| compound | symmetry | method | remark | highest optical phonon frequency at Γ [cm⁻¹] | lab value |
|---|---|---|---|---|---|
| alpha-Al2O3 | R-3c | DFT-r2SCAN | without LO-TO splitting | 758 | highest zone-centre phonon 751 cm⁻¹ (corundum, ceramic, Raman backscattering) |
| tetragonal CuGaSnSe4 | I-4, #82 | DFT-r2SCAN | without LO-TO splitting | 241 | - |
| monoclinic CdV2O6 | C2/m, #12 | DFT-HSE06 | without LO-TO splitting | 1041 | - |
| Ag2ZnGeS4 | Pc | DFT-r2SCAN | without LO-TO splitting | 384 | - |
| GaGeO3 | P-31m | DFT-r2SCAN | without LO-TO splitting | 797 | - |
| orthorhombic Mg2CdSe3 | Cmc2_1, #36 | HSEsol | without LO-TO splitting | 290 | - |
| AgGa(SeO4)2 | C2/m | DFT-HSE06 | without LO-TO splitting | 988 | - |
| orthorhombic BaMg2S3 | Immm, #71 | r2SCAN+rVV10 | without LO-TO splitting | 350 | - |
| HoAlO3 perovskite | - | r2SCANh | without LO-TO splitting | 750 | - |
| triclinic Cr8O21 | P1, #1 | DFT-r2SCAN | without LO-TO splitting | 1089 | - |
| YCr(BO3)2 | R-3 | r2SCAN+U | without LO-TO splitting | 1253 | - |
| monoclinic Mg2ZrO4 | C2/m, #12 | r2SCANh | without LO-TO splitting | 732 | - |
| monoclinic Na2MnSnS4 | C2, #5 | r2SCAN+rVV10 | without LO-TO splitting | 359 | - |
| orthorhombic La3AlO6 | Cmc2_1, #36 | r2SCAN+rVV10 | without LO-TO splitting | 723 | - |
| scheelite-type CaZnF4 | - | r2SCAN+rVV10 | without LO-TO splitting | 484 | highest zone-centre phonon 474 cm⁻¹ (scheelite, single crystal, 300 K, Raman scattering) |
| rhombohedral ScInSe2 | R-3m, #166 | r2SCAN+rVV10 | without LO-TO splitting | 275 | - |
| tetragonal NaInTe2 | I4/mcm, #140 | DFT-HSE06 | without LO-TO splitting | 193 | - |
| tetragonal Ba3SrLu2Bi2O12 | P-4m2, #115 | DFT-r2SCAN | without LO-TO splitting | 722 | - |
| cubic pyrochlore Ca2Nb2O7 | - | DFT-HSE06 | without LO-TO splitting | 895 | - |
| orthorhombic Ti7Ge3O20 | Cmmm, #65 | DFT-r2SCAN | without LO-TO splitting | 816 | - |
| CsCl-type BaS | - | PBE0 | without LO-TO splitting | 111 | BaS (Fm-3m): highest zone-centre phonon 150 cm⁻¹ (infrared reflection TO mode) |
| triclinic MgV4O10 | P-1, #2 | r2SCAN+U | without LO-TO splitting | 916 | - |
| Sr3Nb2O8 | R-3m | r2SCANh | without LO-TO splitting | 894 | - |
| pyrite-type MgTe2 | Pa-3 | r2SCAN0 | without LO-TO splitting | 220 | - |
| orthorhombic CsErZnTe3 | Cmcm, #63 | HSEsol | without LO-TO splitting | 193 | - |
| orthorhombic Ra2MnTiO5 | Ima2, #46 | r2SCAN+U | without LO-TO splitting | 738 | - |
| tetragonal Ca2FeAlPO3 | P4/nmm, #129 | r2SCAN+U | without LO-TO splitting | 762 | - |
| tetragonal Ag2TeF6 | P4_2/mnm, #136 | r2SCAN0 | without LO-TO splitting | 529 | - |
| monoclinic SrSn(AsO4)2 | C2/m, #12 | DFT-HSE06 | without LO-TO splitting | 957 | - |
| trigonal SrCa2O3 | P-3m1, #164 | r2SCAN0 | without LO-TO splitting | 521 | - |
| Zn(IO3)2·H2O | P21/c | r2SCAN0 | without LO-TO splitting | 3754 | - |
| orthorhombic BaV2O6 | C222, #21 | DFT (LDA) | without LO-TO splitting | 1000 | - |